First-principles data

## H2SiCO (Pnma)
HSE06 results
theoretical band gap: 6.09 eV

## GaIn3Pt4Nb3Ta (I222), (0 1 1) facet
r²SCAN+rVV10 results
work function: 4.27 eV

## Tc2Mo2C3 (P-6m2), (20-27) facet
r2SCAN results
surface energy: 3.42 J/m2

## Hf3Si2N6 (R-3m), (0001) surface
r2SCAN results
remark: on (0001), O nearest to Si, H to N
barrier to splitting adsorbed H2O in r2SCAN: 0.01 eV

## InPO4 (P3121), (10-10) surface
r2SCAN results
remark: perhaps lowered by a distortion
surface energy: 0.84 J/m2

## AlZn3CuPt9Ni2 (Pmmm)
r2SCAN results
energy above competing phases: 23 meV/atom
cohesive energy: 4.98 eV/atom

## Pd21Ir3Y8 (Fm-3m), B interstitial
r2SCAN results
binding energy of one added B atom: 2.70 eV
volume that one added B atom takes up: 6.7 Å³
change of the cell's net moment with one B atom added: 0.00 μB

## AlBiSiO5 (P2_1/c), substitutional Mg impurity at the Al site
r²SCAN, against HSE06's band edges results
defect's acceptor level, above the valence-band top: 0.79 eV
defect's deepest level, from the nearer band edge: 0.79 eV

## gamma-Ca2SiO4 (Pnma), site: Ca2
an estimate of Ce³⁺'s light (PBEsol ΔSCF and a learned potential's force constants) results
estimated Stokes shift of Ce³⁺: 0.31 eV
estimated width of each of Ce³⁺'s two emission bands at 300 K: 235 meV

## ZnCu2GeTe2S2 (P1), (1 1 -2) facet
r²SCAN+rVV10 results
remark: may be polar
surface energy: 0.59 J/m2

## SrCa3Zr4O12 (R3)
HSE06 results
theoretical band gap: 5.88 eV

## InTiB (Cmmm)
r2SCAN results
formation energy: -0.59 eV/atom